Computed values

| Crystal | Space group | Functional | Result | experiment |
|---|---|---|---|---|
| CsNbCl₆ | #15 | HSEsol | calculated minimum direct band gap 3.49 eV; D_calc 3.10 g/cm^3; formation energy with respect to competing phases -41 meV atom⁻¹ | - |
| Mn₂Ge₃O₈ | #12 | r2SCAN+U | calculated minimum direct band gap 2.29 eV | - |
| AcOCl | #129 | HSE06 | calculated minimum direct band gap 5.82 eV | - |
| K₂Cu₂TiS₄ | #21 | HSE06 | calculated minimum direct band gap 2.86 eV | K2Cu2TiS4 (P42/mcm): band gap 2.04 eV (optical absorption) |
| BaCu₃O₄ | #65 | r2SCAN | calculated minimum direct band gap 1.05 eV | - |
| PbThF6 | P-6 | HSE06 | calculated minimum direct band gap 7.32 eV; D_calc 6.66 g/cm^3; formation energy with respect to competing phases 7 meV atom⁻¹ | - |
| BeH₂ | #119 | r2SCAN | calculated minimum direct band gap 6.59 eV | - |
| RbMgAlF₆ | #74 | HSE06 | calculated minimum direct band gap 9.11 eV | - |
| InI | #63 | HSE06 | calculated minimum direct band gap 1.60 eV | - |
| Ba₂CoTaO₆ | #139 | r2SCAN+U | calculated minimum direct band gap 1.52 eV | - |
| Ba₃GaSiH₅ | #160 | HSE06 | calculated minimum direct band gap 1.50 eV | - |
| Rb2WI2Br4 | I4/mmm | r2SCAN+U+rVV10 | calculated minimum direct band gap 1.34 eV | - |
| K2Ba2W3O12 | P1 | HSE06 | calculated minimum direct band gap 6.08 eV | - |
| rhombohedral perovskite LaGaO₃ | - | HSE06 | calculated minimum direct band gap 5.62 eV; D_calc 7.25 g/cm^3; formation energy with respect to competing phases 17 meV atom⁻¹ | LaGaO3 (orthorhombic perovskite, Pnma): band gap 4.4 eV; LaGaO3 (perovskite, Pnma): density 7.208 g/cm³ (from unit-cell volume) |
| KLiMnTe₂ | #119 | HSE06 | calculated minimum direct band gap 3.06 eV | - |
| HfZrI₆ | #189 | HSE06 | calculated minimum direct band gap 0.52 eV | - |
| AgGaI₄ | #82 | HSE06 | calculated minimum direct band gap 3.46 eV | - |
| Fr₂GeH₆ | #225 | r2SCANh | calculated minimum direct band gap 2.68 eV; D_calc 5.14 g/cm^3 | - |
| Th3Se2S4 | P3m1 | HSE06 | calculated minimum direct band gap 3.45 eV | - |
| HBO₂ | #9 | r2SCAN+rVV10 | calculated minimum direct band gap 8.19 eV | - |
| chalcopyrite CuBSe₂ | - | r2SCAN+rVV10 | calculated minimum direct band gap 1.66 eV | - |
| TlScS2 | P63/mmc | HSE06 | calculated minimum direct band gap 2.69 eV; D_calc 5.59 g/cm^3 | - |
| AuScSe₂ | #166 | HSE06 | calculated minimum direct band gap 2.22 eV | - |
| Ba₂CoTaSe₆ | #58 | HSE06 | calculated minimum direct band gap 0.55 eV | - |